According to GGA-PBE, monoclinic ordered Sc0.875Ga0.125N (C2/m, No. 12) has an average distance from the Ga site to its 6 nearest neighbors of 2.224 Å.
According to r²SCAN+D3(BJ)-ATM, hexagonal Sc2H3P3O9 (P63/m, No. 176) (+3.6% isotropic strain within the (0001) plane) has a mean atomic volume of 14.2 Å³ per atom. In the lab, unstrained Sc2H3P3O9 (P63/m) shows a volume of 13.52 Å³/atom (293 K, diffraction).
According to rigid-ion Morse (force field), orthorhombic ordered Ba0.5Sr0.5TiO3 (Imm2, No. 44) (remark: doubtful) has a mean atomic volume of 12.5 Å³ per atom.
At the GGA-PBEsol level, orthorhombic AuAlSn2O6 (Pmm2, No. 25) (pressure: 5 GPa) shows a mean atomic volume of 12.3 Å³ per atom.
At the GGA-PBE level, tetragonal Sr2TiMnO6 (P4/mmm, No. 123) (-0.8% isotropic strain within the (001) plane) (remark: not the ground state) shows a mean atomic volume of 11.6 Å³ per atom.
According to HSE06@PBE, fergusonite YNbO4 has a calculated direct gap Eg,dir of 5.755 eV. Measurements on it find an optical gap of 4.4 eV (luminescence excitation spectrum).
According to DFT-LDA, tetragonal Al3PAs2 (I-4m2, No. 119) (uniaxial [100] strain of +1.5%) has a mean atomic volume of 21.8 Å³ per atom.
At the vdW-DF-C09 level, cubic NiFe2 (Fm-3m, No. 225) shows a net spin moment of 2.12 μ_B/atom.
According to DFT-LDA, monoclinic HfSnSe4 (P2/m, No. 10) has a density of electronic states g(E) within roughly 0.2 eV on either side of the Fermi level of 0.248 states/eV per atom.
According to DFT-LDA, tetragonal ordered CdS0.8Te0.2 (I4/m, No. 87) (remark: doubtful) has a density of electronic states g(E) within roughly 0.2 eV on either side of the Fermi level of 0.166 states/eV per atom.
At the rSCAN level, B2 PbTe shows a density of electronic states g(E) within roughly 0.4 eV on either side of the Fermi level of 0.494 states/eV per atom.
According to PBE0, rhombohedral Cs2O (R-3m, No. 166) has a calculated E_gap of 2.08 eV. In experiments on it, the band gap is 2.0 eV.
At the r2SCAN meta-GGA level, bcc Fe (Im-3m, No. 229) shows a net spin moment of 2.65 μ_B/atom. In the lab, it shows a saturation moment per atom of 2.22 μB (from saturation magnetisation).
According to GGA-PBEsol, orthorhombic InSnO3Br (Pmmm, No. 47) (+0.8% isotropic strain within the (001) plane) has a mean atomic volume of 16.0 Å³ per atom.
At the GGA-PBE level, LaCo4In4 (P63/mmc) shows a lattice parameter a of 4.409 Å and a lattice parameter c of 19.89 Å.
At the PET-MAD-S 1.6 (machine-learned potential) level, monoclinic Ga5AlN6 (Cm, No. 8) shows a θD from elastic constants of 659.7 K.
At the GGA-PBE level, a 2D slab of AuHO2 (uniaxial Δa/a0 = -1.5%, with a the shortest lattice vector) (remark: doubtful) shows a lattice parameter a of 3.035 Å.
According to HSE03, a 2D slab of HfSnS2Se2 (remark: doubtful: this k-mesh is coarse for a metal) has an electron affinity of 6.09 eV.
At the GGA-PBE level, a sheet of MoWS4 (+4.5% uniaxial strain in its plane, at right angles to a shortest lattice vector, other dimensions held) shows a mean nearest-neighbour (NN) spacing of 2.422 Å, a thickness excluding van der Waals radii of 3.088 Å, a shortest S nearest-neighbour distance of 2.421 Å and a maximum distance from S to its first-shell neighbors of 2.466 Å.
At the TPSS level, Nb2BAs (P63/mmc) (on the lattice of Nb2CAs) shows a density of electronic states g(E) within roughly 0.2 eV on either side of the Fermi level of 0.296 states/eV per atom.
According to HSE06 hybrid DFT, trigonal In4B2P3Sb3 (P3m1, No. 156) (remark: doubtful: the step to a band edge, which was taken from another method's bands, may not hold here) has a calculated E_gap of 0.00 eV.
According to EAM (force field), orthorhombic Fe3CoPdCu (Amm2, No. 38) has a bulk modulus of 139 GPa.
According to r2SCAN meta-GGA, tetragonal YLuB4C4 (P4/m, No. 83) has a lattice parameter a of 5.318 Å, a lattice parameter c of 3.519 Å, a mass per unit volume of 5.925 g/cc and a mean nearest-neighbour (NN) spacing of 1.743 Å.
At the DFT-LDA level, orthorhombic TiSn2GeO8 (Cmm2, No. 35) shows a mean atomic volume of 10.7 Å³ per atom.
According to MACE-MPA-0 (machine-learned potential), rhombohedral InB6P2Sb5 (R3m, No. 160) has a Hill-averaged shear modulus GH of 15.02 GPa, a VRH-averaged elastic modulus E of 40.95 GPa, an elastic stiffness coefficient c11 of 131.6 GPa, an elastic stiffness coefficient c12 of 57.86 GPa, an elastic stiffness coefficient c13 of 25.70 GPa and an elastic stiffness coefficient c33 of 46.16 GPa.
According to GGA-PBEsol, Cd3S2Se (P31m) has an electron band mass of 0.09 m_e.
At the GGA-PBEsol level, rhombohedral GaCdInO4 (R3m, No. 160) (pressure: 7.5 GPa) shows a lattice parameter a of 3.322 Å, a lattice parameter c of 26.77 Å, a mass per unit volume of 7.030 g/cc, a mean nearest-neighbour (NN) spacing of 2.007 Å and an average distance from the Ga site to its 5 nearest neighbors of 1.920 Å.
At the GGA-PBE level, orthorhombic WMoSiN (Pmm2, No. 25) (uniaxial [010] strain of +1%) shows a density of electronic states g(E) within roughly 0.2 eV on either side of the Fermi level of 0.406 states/eV per atom, a mean carrier speed at the Fermi energy of 3.766 10⁵ m/s, a strain energy of 1.001 meV per atom and a uniaxial stress (tension positive) of 2.786 GPa.
According to GGA-PBE, Cd3HgZn2Se6 (P3m1) (+1.5% biaxial strain in the (0001) plane) has a (0001) out-of-plane strain of -1.062 %.
According to GGA-PBEsol, orthorhombic ordered Ba0.5Sr0.5Hf0.5Ti0.5O3 (Pmmm, No. 47) (-2% isotropic strain within the (100) plane) (remark: doubtful) has a hole effective mass (harmonic mean over directions) of 1.216 m_e.
According to GFN1-xTB (tight binding), trigonal ordered In0.5Al0.5P0.5As0.5 (P3m1, No. 156) (-2.4% isotropic strain within the (0001) plane) has a mean atomic volume of 22.8 Å³ per atom.
At the GGA-PBEsol level, triclinic ordered InAl0.5Ga0.5Se3 (P1, No. 1) shows a mass per unit volume of 4.947 g/cc, a mean nearest-neighbour (NN) spacing of 2.418 Å, a lattice parameter a of 6.918 Å, a length of lattice vector b of 6.924 Å, a lattice parameter c of 7.523 Å and an average distance from the Se site to the atoms in its nearest-neighbour shell of 2.516 Å.